Crystal, Space group, Case, Functional, Remark, Top optical phonon [cm-1], expt.
Mn5Ir, Amm2, -, SevenNet-0 (machine-learned potential), doubtful: it relaxed to a cell whose proportions differ from the given one's by over 8%; without LO-TO splitting, 302, -
VNi2Al, P4/mmm, under biaxial strain of -1% in the (001) plane, r²SCAN, without LO-TO splitting, 342, -
Mg8S3O2SeTe2, Pmm2, -, SevenNet-l3i5 (machine-learned potential), doubtful: it relaxed to a cell whose proportions differ from the given one's by over 8%; without LO-TO splitting, 462, -
Ba3Mn2O5, Immm, -, CHGNet 0.3.0 (machine-learned potential), doubtful: it relaxed to a cell whose proportions differ from the given one's by over 8%; without LO-TO splitting, 437, -
BaHSeBr, P6_3mc, -, SevenNet-l3i5 (machine-learned potential), without LO-TO splitting, 2194, -
CH3N3O2S, P-1, at 0.5 GPa, rVV10, without LO-TO splitting, 3096, -
BaAl4, I4/mmm, under biaxial strain of -1.5% in the (001) plane, GGA-PBEsol, without LO-TO splitting, 342, -
Pb4N2HCl, R-3m, -, PET-OMAD-S (machine-learned potential), without LO-TO splitting, 492, -
RbCuCaS2, Cmme, -, r²SCAN, without LO-TO splitting, 410, -
CO2-III, Cmce, -, LDA, without LO-TO splitting, 2379, "CO2 (alpha-CO2 (cubic), Pa-3): highest zone-centre phonon 2344 cm⁻¹ (film, 65 K, infrared transmission spectroscopy)"
Ni2NbGe2, I4/mmm, -, PET-OMat-S (machine-learned potential), without LO-TO splitting, 311, -
InCuO, R-3m, -, MACE-MPA-0 (machine-learned potential), doubtful: it relaxed to a cell whose proportions differ from the given one's by over 8%; without LO-TO splitting, 647, -
Ag7In2, P-3m1, -, PET-OMat-S (machine-learned potential), without LO-TO splitting, 132, -
C7H4NiO2S7, C2/c, -, rVV10, without LO-TO splitting, 3041, -
Li2CN2, I4/mmm, -, LDA, without LO-TO splitting, 2096, "highest zone-centre phonon 2035 cm⁻¹ (powder, diffuse-reflectance FTIR)"
La8Pd2Ag, C2/m, -, PET-MAD-S 1.6 (machine-learned potential), without LO-TO splitting, 121, -
In6Se5, C2/m, -, GGA-PBEsol, without LO-TO splitting, 148, -
BaCuGe2, R-3m, -, MACE-MPA-0 (machine-learned potential), without LO-TO splitting, 157, -
Mn2Fe3Pt2Co, Pmm2, -, GGA-PBEsol, without LO-TO splitting, 310, -
MnCoZn4, Immm, -, MACE-MPA-0 (machine-learned potential), without LO-TO splitting, 234, -
PbHg3STe3, Pmm2, -, PET-OMAD-S (machine-learned potential), without LO-TO splitting, 214, -
Rh3Co5, Pmm2, -, MACE-MPA-0 (machine-learned potential), without LO-TO splitting, 264, -
Hf3SnSi, Cmmm, -, PET-OMat-S (machine-learned potential), without LO-TO splitting, 335, -
Pd2Si, Fm-3m, -, vdW-DF3-opt1, without LO-TO splitting, 318, -